DFT (PBEsol) run on Br2CaH4Se2 (space group C2/m) finished: hole effective mass (harmonic mean over directions) = 0.943 m₀
DFT (r2SCAN) run on AgCaNiSi2 (space group I-4m2) (remark: without LO-TO splitting) finished: highest optical phonon frequency at Γ = 395 cm⁻¹
DFT (PBEsol) run on K2YBiS4 (space group P2/m) finished: θD^el = 288.8 K
DFT (PBEsol) run on Au2CaGeTi (space group I-4m2) finished: ρλ perpendicular to the c-axis = 21.66 10⁻¹⁶ Ω m², bulk resistivity × MFP, c direction = 28.05 10⁻¹⁶ Ω m², Hill-averaged Poisson ratio = 0.374, vL (polycrystal) = 3.760 km/s, vt (polycrystal) = 1.687 km/s, θD^el = 209.8 K
DFT (PBEsol) run on Rb2SCl6 (space group Fm-3m), +1% uniaxial strain along [111] finished: lowest ω_opt(Γ) (< 0 if imaginary) = 50.62 cm⁻¹, mean clamped-ion dielectric constant = 3.711, static refractive index n(0) averaged over directions = 1.926, birefringence Δn (ne − no) = -0.012
AM05+U run on Gd3OSc (space group Pm-3m) (remark: not the ground state) finished: B0 = 68 GPa
HSE06+D3 run on O2S (space group P21) finished: longest O–X distance (X = first-shell neighbor) = 1.423 angstrom
DFT (r2SCAN) run on N3OTi4 (space group Cmmm) finished: electronic density of states near the Fermi level (within about 0.2 eV) = 0.380 states/eV per atom
DFT (PBEsol) run on AlCu3Zn2 (space group Cmmm) finished: lowest ω_opt(Γ) (< 0 if imaginary) = 13.25 cm⁻¹
MACE-MPA-0 (machine-learned potential) run on CaIr2Nb2 (space group I4/mmm) (remark: without LO-TO splitting) finished: highest optical phonon frequency at Γ = 214 cm⁻¹
hybrid DFT (HSE06) run on Ba2InO6P (space group Fm-3m), ε_biax = +2.25% in the (001) plane (remark: without LO-TO splitting) finished: highest optical phonon frequency at Γ = 751 cm⁻¹
PBEsol+D3(BJ) run on AlH5K2 (space group P4/mmm) finished: formation energy per atom = -0.29 eV per atom
DFT (LDA) run on Sb2SeTe2 (space group P21/m) (remark: without LO-TO splitting) finished: highest optical phonon frequency at Γ = 175 cm⁻¹ [experiment: Sb2SeTe2 (rhombohedral tetradymite-type, R-3m): highest zone-centre phonon = 168 cm⁻¹ (300 K, polarised micro-Raman)]
DFT (PBEsol) run on ordered Mg0.5Cd0.5S0.5Te0.5 (space group P3m1), under uniaxial strain of +0.5% in the [0001] direction finished: mean atomic volume = 28.6 Å3/atom
DFT (LDA) run on F5PdRb2 (space group P4/mmm), P = 7.5 GPa finished: mean atomic volume = 14.7 Å3/atom
rVV10 run on Ga4TeS3H4 (space group P1) finished: calculated band gap Eg = 1.21 eV
rigid-ion Morse (force field) run on CaZrO3 (space group R-3c) finished: mean atomic volume = 13.3 Å3/atom [experiment: CaZrO3 (Pm-3m): volume = 12.99 Å³/atom (diffraction)]
optPBE-vdW run on ordered Cd0.5Zn0.5S0.5Se0.5 (space group Pmm2), ε_biax = +2.4% in the (001) plane finished: elastic strain energy = 4.374 meV/atom, average in-plane normal stress (+ tensile, − compressive) = 1.234 GPa
EAM (force field) run on AuCuPt2 (space group P4/mmm) (remark: without LO-TO splitting) finished: highest optical phonon frequency at Γ = 188 cm⁻¹
DFT (r2SCAN) run on ordered RaBa1.5Sr0.5Se3 (space group Cm) finished: formation energy per atom = -2.33 eV per atom
hybrid DFT (HSE06) run on ordered HgSe0.75Te0.25 (space group Cm) finished: calculated band gap Eg = 0.00 eV
DFT (r2SCAN) run on GeMn2 (space group P63/mmc), ε_biax = -0.5% in the (0001) plane (remark: without LO-TO splitting) finished: highest optical phonon frequency at Γ = 283 cm⁻¹
DFT (PBEsol) run on Au3Cu2V (space group P4/mmm) (remark: not the ground state; doubtful) finished: ρ = 14.74 g/cm³, average nearest-neighbor distance = 2.705 angstrom, a-axis lattice constant = 2.775 angstrom, c lattice constant = 11.24 angstrom, average distance from the Au site to its 12 nearest neighbors = 2.734 angstrom
BEEF-vdW run on CuIn2AsSe2 (space group I-4m2), -3% biaxial strain in the (001) plane finished: lowest ω_opt(Γ) (< 0 if imaginary) = 45.11 cm⁻¹